Calculated properties

HSE06 gives Y5AuCu4 (101) in P4/mmm, tetragonal (slab thickness = 10.2 Å) a calculated band gap of 0.00 eV.
LDA gives a substitutional lead impurity at the scandium site in thortveitite-type Sc2Ge2O7 in C2/m, monoclinic (Pb doping level: 25%) (remark: doubtful) a net spin moment of the cell of 0.000 μB and a largest spin moment on one atom of 0.000 μB.
r2SCAN predicts that Hf2RuZn (110) in P4/mmm, tetragonal (slab thickness = 9.1 Å) has a mean distance to the nearest neighbour of 2.732 Å, a distance between the film's outermost nuclei of 6.948 Å and a shortest distance between two atoms of 2.638 Å.
PBEsol predicts that UOSe (100) in P4/nmm, tetragonal (slab thickness = 3.8 Å) has a net moment of 0.67 μB/atom.
HSE03 predicts that TiRhCu in I4mm has a calculated band gap of 0.00 eV.
r2SCAN gives Pd3Mg in Fmmm, orthorhombic an elastic Debye temperature of 303.1 K.
PBEsol gives MnPt4Co2Ni2 in Immm a calculated band gap of 0.00 eV.
PBEsol+DMFT gives Fe2GeO5 (010) in Cmcm, orthorhombic (slab thickness = 9.8 Å) a largest lasting moment of a d shell in the paramagnet of 4.721 μB and a largest instantaneous moment of a d shell of 4.747 μB.
SevenNet-l3i5 (machine-learned potential) predicts that TiCu2Al (110) in Fm-3m, cubic (slab thickness = 6.3 Å) has a surface energy of 1.58 J/m2.
PBEsol predicts that MnGe (10-10) in P6/mmm, hexagonal (slab thickness = 11.6 Å) has a calculated band gap of 0.00 eV. In the lab, bulk MnGe (P213) shows a band gap of 0 eV (a metal, no gap).
r2SCAN predicts that ordered Hf0.8Ti0.2C (100) in I4/m, tetragonal (slab thickness = 10.8 Å) has a work function of 3.81 eV.
r2SCAN predicts that a substitutional platinum impurity at the iron site (next to 8 Fe) in D03 Fe3Ge (Pt doping level: 8.33%) has a density of states within about 0.4 eV of the Fermi level of 0.865 states/eV per atom, a spin polarisation near the Fermi level of -58.02 %, a net spin moment of the cell of 27.1 μB and a largest spin moment on one atom of 2.704 μB.
LDA gives VWSi4 (101) in P4/mmm, tetragonal (slab thickness = 8.8 Å) a density of states within about 0.2 eV of the Fermi level of 0.620 states/eV per atom.
r2SCAN+SOC predicts that a neutral native magnesium interstitial in Mg2Rh2Zn in P4/mbm, tetragonal (40-site supercell) has a density of states within about 0.4 eV of the Fermi level of 0.360 states/eV per atom.
HSE06 gives zircon-type YCrO4 (110) (slab thickness = 5.0 Å) a net moment of 0.17 μB/atom.
PBEsol gives a substitutional iron impurity at the titanium site in alpha2-Ti3Al (1 out of 18) (remark: doubtful: the moment doesn't fit the electron count, so bands are partly filled on this k-mesh) a net spin moment of the cell of 2.924 μB and a largest spin moment on one atom of 2.076 μB.